compound; space group; system; theory; remark; result; experiment
TlAlCdTe4; I-4, no. 82; on the lattice of CdAlInTe4; LAK; -; hole eff. mass (directional harmonic avg.) 0.254 m_e; -
ordered Ge0.25Sn0.75O2; Immm, no. 71; -; DFT-PBEsol; -; hole eff. mass (directional harmonic avg.) 1.370 m_e; -
ZnSn3O4; P4mm; -; rev-vdW-DF2; -; hole eff. mass (directional harmonic avg.) 0.902 m_e; -
SnHfGe2O8; Cmm2, no. 35; +2.4% biaxial strain in the (010) plane; DFT-PBEsol; -; "hole eff. mass (directional harmonic avg.) 1.671 m_e; strain energy 20.68 meV per atom; avg. in-plane stress (+ = tension) 12.47 GPa"; -
SnZnO2; P4mm, no. 99; -; rSCAN; doubtful; hole eff. mass (directional harmonic avg.) 1.501 m_e; -
O3-sodium cobalt oxide; -; at 10 GPa; revPBE; doubtful; hole eff. mass (directional harmonic avg.) 3.727 m_e; -
TiZrBa2O6; P4/mmm, no. 123; at 16 GPa; PBE+U; doubtful; hole eff. mass (directional harmonic avg.) 1.185 m_e; -
KSbO3; R-3; -; DFT-PBE; doubtful; hole eff. mass (directional harmonic avg.) 4.131 m_e; -
SnHfS4; P-3m1, no. 164; at 0.5 GPa; PBE+D3(BJ); -; hole eff. mass (directional harmonic avg.) 0.675 m_e; -
ordered Ga0.5Al0.5N; P3m1, no. 156; -; DFT-PBEsol; -; hole eff. mass (directional harmonic avg.) 0.666 m_e; -
Ti2LaKO6; Amm2, no. 38; -; DFT-PBE; doubtful; hole eff. mass (directional harmonic avg.) 1.287 m_e; -
ordered W0.5Mo0.5Te2; P-6m2, no. 187; -; r2SCAN+rVV10; doubtful; hole eff. mass (directional harmonic avg.) 1.283 m_e; -
Hf2Li6O7; C2/c, no. 15; +1.2% uniaxial strain along [100]; DFT-PBE; -; "hole eff. mass (directional harmonic avg.) 1.226 m_e; strain energy 0.788 meV per atom; applied uniaxial stress (σ > 0 for tension) 2.250 GPa"; -
ZrAl2SrO6; P4/mmm, no. 123; at 2 GPa; DFT-PBE; -; hole eff. mass (directional harmonic avg.) 0.793 m_e; -
2H-tungsten disulfide; -; -0.75% uniaxial strain along [11-20]; rVV10; -; "hole eff. mass (directional harmonic avg.) 0.689 m_e; strain energy 0.735 meV per atom; applied uniaxial stress (σ > 0 for tension) -1.640 GPa"; WS2 (single layer, P63/mmc): hole mass 0.4 m_e (monolayer, film, 110 K, ARPES)
Sn2Cs2Cl3Br3; Pmm2, no. 25; +1.2% biaxial strain in the (001) plane; DFT-PBEsol; -; "hole eff. mass (directional harmonic avg.) 0.062 m_e; strain energy 1.034 meV per atom; avg. in-plane stress (+ = tension) 0.401 GPa"; -
AlGa3P3As; Cm, no. 8; +3% biaxial strain in the (001) plane, other dimensions held; DFT-PBE; -; "hole eff. mass (directional harmonic avg.) 0.169 m_e; strain energy 19.47 meV per atom; avg. in-plane stress (+ = tension) 4.655 GPa"; -
ordered KBr0.5I0.5; P4/mmm, no. 123; -; DFT (r2SCAN); doubtful; hole eff. mass (directional harmonic avg.) 0.988 m_e; -
SnSi5; Imm2, no. 44; at 0.5 GPa; revTPSS; doubtful: the gap is so narrow that the bands may be inverted; hole eff. mass (directional harmonic avg.) 0.200 m_e; -
Ti2ZrHfO8; Cm, no. 8; +2.25% shear strain between [010] and [100]; DFT-PBE; doubtful; hole eff. mass (directional harmonic avg.) 4.716 m_e; -
Zr2BiLiO6; P4/mmm, no. 123; -; DFT-PBE; doubtful; hole eff. mass (directional harmonic avg.) 1.682 m_e; -
AlInO3; P63/mmc, no. 194; -1% biaxial strain in the (10-10) plane; DFT (LDA); doubtful; hole eff. mass (directional harmonic avg.) 1.406 m_e; -
C11Si; Cm, no. 8; -; rev-vdW-DF2; -; hole eff. mass (directional harmonic avg.) 0.502 m_e; -
TaVO4; Cmc21, no. 36; -; PBE+U; doubtful; hole eff. mass (directional harmonic avg.) 4.463 m_e; -
GeSi5N8; R-3m; -; GFN1-xTB (tight binding); doubtful; hole eff. mass (directional harmonic avg.) 3.160 m_e; -
Zn2CdTe3; C2221, no. 20; +1.5% biaxial strain in the (100) plane; DFT (r2SCAN); -; "hole eff. mass (directional harmonic avg.) 0.235 m_e; strain energy 2.186 meV per atom; avg. in-plane stress (+ = tension) 0.797 GPa"; -
BiSeBr (bismuth selenobromide); Pnma, no. 62; -; PBEsol+D3; doubtful; hole eff. mass (directional harmonic avg.) 0.951 m_e; -
SiC (silicon carbide); P3m1, no. 156; +3% uniaxial strain along [0001], other dimensions held; GFN1-xTB (tight binding); -; "hole eff. mass (directional harmonic avg.) 0.902 m_e; strain energy 13.72 meV per atom; applied uniaxial stress (σ > 0 for tension) 12.62 GPa"; unstrained SiC (6H, P63mc): hole mass 1 m_e (single overall value)
SrZrO3 (SZO); Cm, no. 8; -; vdW-DF2; doubtful; hole eff. mass (directional harmonic avg.) 7.779 m_e; -
ordered WS0.5Se1.5; -; ultrathin sheet, -0.8% uniaxial strain in its plane, at right angles to a shortest lattice vector; DFT (r2SCAN); -; "hole eff. mass (directional harmonic avg.) 0.423 m_e; strain energy 0.850 meV per atom; uniaxial stress (tension positive) -1.055 N/m"; -
orthorhombic tridymite (silica); C2221, no. 20; +1% biaxial strain in the (001) plane; DFT-PBE; doubtful; hole eff. mass (directional harmonic avg.) 2.436 m_e; -
MgSnCdO3; P4mm, no. 99; -; DFT (r2SCAN); -; hole eff. mass (directional harmonic avg.) 0.670 m_e; -